Formula  Symmetry  Functional  Remark  ΔHf [eV per atom]  observed
hexagonal NbTaZr2N4  P-6m2  MACE-MPA-0 (machine-learned potential)  -  -1.41  -
GaAl2PSb2  Cm  PET-MAD-S 1.6 (machine-learned potential)  -  -0.35  -
orthorhombic Pd4CaSrP4  Cmmm  LDA  -  -0.93  -
InB3N4  P-43m  PBEsol  -  -0.35  -
trigonal NbTiCN  P3m1  PBEsol  -  -0.84  -
W7Ti  P-4m2  r2SCAN  -  0.07  -
PbSb2O6-type CaSb2O6  P-31m  WC  doubtful: it includes the strain energy of another functional's geometry  -1.96  -
monoclinic Rh3LiNa2O6  C2/m  LDA  doubtful: it includes the strain energy of another functional's geometry  -1.42  -
tetragonal Ge3Sn  P-4m2  revPBE  -  0.04  -
L12 Pt3Cu  -  PBEsol  -  -0.11  -
tetragonal WNbGe4  P4/mmm  PBEsol  -  -0.21  -
tetragonal Al2RuNb  I-4m2  r2SCAN+rVV10  doubtful: it includes the strain energy of another functional's geometry  -0.40  -
trigonal Sn2AuAg  P-3m1  MACE-MPA-0 (machine-learned potential)  -  -0.10  -
orthorhombic Ni4ZrHfSi4  Cmmm  PBEsol  -  -0.87  -
cubic ZnCd2Ge  F-43m  PBEsol+D3(BJ)  doubtful: it includes the strain energy of another functional's geometry  0.22  -
tetragonal AlB2N2P  I-4m2  PBEsol  -  -0.68  -
hexagonal GaLiSb  P63/mmc  PET-OMAD-S (machine-learned potential)  -  -0.24  -
NbZrN2  P-6m2  WC  -  -1.59  -
orthorhombic Pd2Ta  Immm  r2SCAN+rVV10  -  -0.47  -
trigonal MoTaCAs  P3m1  AM05  -  -0.21  -
hexagonal MoHf3N4  P-6m2  r2SCAN  -  -1.37  -
MoSiAs  P4/nmm  PBE  -  -0.26  -
tetragonal Ag2BaS2  I4/mmm  PET-OMat-S (machine-learned potential)  -  -0.85  -
tetra-auricupride (CuAu)  -  MACE-MPA-0 (machine-learned potential)  -  -0.05  formation enthalpy -18 kJ/mol, or -0.0932 eV per atom (at 320 K, by liquid tin solution calorimetry)
zinc blende HgTe  -  SCAN  -  -0.17  formation enthalpy -32.2 kJ/mol (cubic, 298 K)
tetragonal SnLiP  P4/nmm  r2SCAN  -  -0.10  -
cubic ZnCu2Li  Fm-3m  PBEsol  -  -0.09  -
LuAuGe  P63mc  r2SCAN  doubtful: it includes the strain energy of another functional's geometry  -0.83  -
cubic Li7NaSe4  P-43m  LDA  -  -1.28  -
trigonal GaAlScN3  P3m1  PBE  doubtful: it includes the strain energy of another functional's geometry  -0.99  -
delafossite GaCuO2  R-3m  LDA  doubtful: it includes the strain energy of another functional's geometry  -1.59  -
trigonal InB2N2P  P3m1  r2SCAN+SOC  -  -0.16  -